Computed values

ordered Bi2Se0.5S2.5 (space group C2/m), Na_{i} / a hydrogen-like model (on r2SCAN+rVV10's band mass) (remark: a hydrogen-like estimate) / defect's donor level, below the conduction-band bottom: 0.00 eV / defect's deepest level, from the nearer band edge: 0.00 eV
Bi6O8Se (space group R-3) / r2SCAN / binding energy of the indirect exciton with the ions' screening: 0.0226 eV / binding energy of the lowest exciton with the ions' screening: 0.0226 eV / radius of the lowest exciton with the ions' screening: 11.2 Å / share by which the ions weaken the binding of the lowest exciton, be it direct or indirect: 84 % / phonon energy under which nine tenths of the ions' screening lies: 73 meV
Ir2Al3 (space group Immm), (110) surface / RPBE / adsorption energy of C by RPBE: 2.901 eV / adsorption energy of CH3 by RPBE: 0.97 eV / adsorption energy of C less that of CH3 by RPBE: 1.93 eV
SrGeO3 (space group Pm-3m), start: r²SCAN / GW (G0W0@r2SCAN) / calculated band gap: 2.74 eV; vs expt.: band gap = 2.8 eV (cubic perovskite)